Simulation summary

Within DFT-LDA, lead germanide (PbGe9) (space group I-4m2) (biaxially strained by +0.5% in the (100) plane) is found to have a density of states within about 0.2 eV of the Fermi level of 0.088 states/eV per atom. Within AM05, GaYCO (space group P63mc) is found to have a theoretical band gap of 1.66 eV. Within DFT (PBEsol), intermetallic Hf4AgIn3 (space group I4/mmm) (biaxially strained by +1% in the (100) plane) is found to have a theoretical band gap of 0.00 eV. calcium platinum oxide (Ca2PtO4) (space group Cmmm) was studied in hybrid DFT (HSE06), where its theoretical smallest direct gap equals 3.420 eV. intermetallic Co4CuAl5 (space group R-3m) (biaxially strained by +1% in the (0001) plane) was studied in DFT (r2SCAN), where its density of states within about 0.2 eV of the Fermi level equals 0.584 states/eV per atom, its energy relative to the unstrained cell equals 3.002 meV/atom and its mean in-plane stress, positive in tension equals 4.091 GPa. Within DFT (PBEsol), antiperovskite SnSr3O is found to have a volume of 26.5 Å³/atom. intermetallic La6Co2Pd (space group P-31c) was studied in MACE-MPA-0 (machine-learned potential), where its formation energy equals -0.23 eV/atom. Within DFT (r2SCAN), intermetallic W2Co3Al (space group P4/mmm) (remark: doubtful: a missing or small moment may come from starting with too little spin, or none) is found to have a density of states within about 0.2 eV of the Fermi level of 0.411 states/eV per atom. Within DFT (PBEsol), BeCP2 (space group I-42d) is found to have a bulk modulus of 43 GPa. nickel cobalt tantalum oxide (Ni2CoTaO6) (space group R3) was studied in PET-OMat-S (machine-learned potential) (remark: without LO-TO splitting), where its highest zone-center phonon frequency equals 740 cm-1. Within DFT (r2SCAN), CuPS3 (space group P42/mnm) (under 1 GPa pressure) is found to have a volume of 20.3 Å³/atom. Within DFT (PBEsol), intermetallic MnCo2PdNi4 (space group P-4m2) is found to have a formation energy of 0.03 eV/atom. AgTe2O5 (space group C2/c) (biaxially strained by +1.6% in the (001) plane) was studied in r2SCAN+D3(BJ), where its lattice constant a equals 12.75 Å, its lattice constant b equals 5.417 Å, its lattice constant c equals 7.717 Å, its density equals 6.066 g/cm³, its mean distance to the nearest neighbour equals 1.919 Å and its longest distance from O to its first shell of neighbours equals 2.181 Å. β-acetonitrile (C2H3N) (space group Cmc21) (+4.5% uniaxial strain along [010], other dimensions held) was studied in HSE06+D3, where its mean distance to the nearest neighbour equals 1.112 Å, its shortest distance from C to its first shell of neighbours equals 1.091 Å and its longest distance from C to its first shell of neighbours equals 1.155 Å. Within DFT (PBEsol), intermetallic Rh3AgCu2Al2 (space group Pmmm) is found to have a lowest optical phonon at the zone centre (negative if imaginary) of 82.29 cm⁻¹. Within hybrid DFT (HSE06), sodium indium hafnium fluoride (NaInHfF6) (space group P312) (biaxially strained by +3% in the (10-10) plane) is found to have a theoretical smallest direct gap of 5.738 eV, an energy relative to the unstrained cell of 1.898 meV/atom and a mean in-plane stress, positive in tension of 0.744 GPa. samarium chromium silicide (SmCr2Si2) (space group I4/mmm) was studied in DFT (PBEsol), where its density of states within about 0.2 eV of the Fermi level equals 2.905 states/eV per atom and its largest spin moment on one atom equals 5.327 μB. Within DFT (PBEsol), Nb6MoRh (space group Pmmm) (remark: doubtful: the k-mesh, or the interpolation on it, may be too coarse) is found to have a density of states within about 0.2 eV of the Fermi level of 0.621 states/eV per atom. Within TASK, PAt3 (space group R-3) (+1.5% biaxial strain in the (0001) plane, other dimensions held) is found to have a hole mass (harmonic mean over directions) of 1.049 m_e. CrVO4-type AlPO4 was studied in DFT (PBEsol), where its volume equals 9.8 Å³/atom. Measurements on AlPO4 (P3221) find a volume of 12.88 Å³/atom (298 K, diffraction). Within HSE06+D3, COSe (space group R3m) (+4.5% biaxial strain in the (10-10) plane, other dimensions held) is found to have a theoretical smallest direct gap of 5.614 eV, an energy relative to the unstrained cell of 2.468 meV/atom and a mean in-plane stress, positive in tension of 0.400 GPa. Within rev-vdW-DF2, dimorphite (As4S3) (space group Pnma) is found to have a mean electron effective mass of 0.81 m_e. Cs2SI2Br4 (space group I4/mmm) was studied in PET-MAD-S 1.6 (machine-learned potential), where its lowest optical phonon at the zone centre (negative if imaginary) equals 23.25 cm⁻¹. Ba2InBiO6 (space group P4/mmm) (P4/mmm order with 67% unlike pairs) was studied in DFT (r2SCAN), where its energy relative to the Fm-3m order equals 15.35 meV/atom.